Task: estimate the MACE-MPA-0 (machine-learned potential) result for Y$_{4}$Ag$_{4}$TeSe$_{7}$ [P3m1].
Answer: Debye temperature Θ$_{D}$ from the average sound velocity 175.1 K

Q: What does r2SCAN give for $\mathrm{V_{Pd}}^{×}$ in CaPdCuGa [R3m] (32-atom cell)?
A: The mean radial shift ⟨Δr⟩ of the defect's first neighbours (negative if inward) is -0.017 Å and the maximum host-atom displacement is 0.155 Å.

Q: What does PBEsol give for $\mathrm{Al_{Co}}$ (next to 8 Ga) in Co$_{3}$ZnGa$_{2}$ [P4/mmm] (1 in 12)?
A: The substitutional energy is 1.29 eV.

Task: estimate the r2SCAN result for a neutral Zr vacancy in a sheet of HfZrSSe3 (48-atom cell) (remark: doubtful).
Answer: CBM depth below vacuum 4.94 eV

In experiments on YbCdSn (P-62m), the band gap is 0 eV (a metal, no gap).
Q: What does HSE06 give for YbCdSn [P-62m]?
A: The calculated E$_{g}$ is 0.00 eV.

Task: estimate the PBEsol result for HfZrZn$_{4}$ [Immm] (remark: without LO-TO splitting).
Answer: top zone-centre optical mode 246 cm^-1

Task: estimate the HSE06 result for the (110) surface of SrO2 [Immm] (9.1 Å film).
Answer: CBM depth below vacuum 0.82 eV

Task: estimate the r²SCAN+rVV10 result for YPd8Ga4 [C2/m].
Answer: electronic DOS in a window of about ±0.4 eV centered on the Fermi energy 0.389 states/eV per atom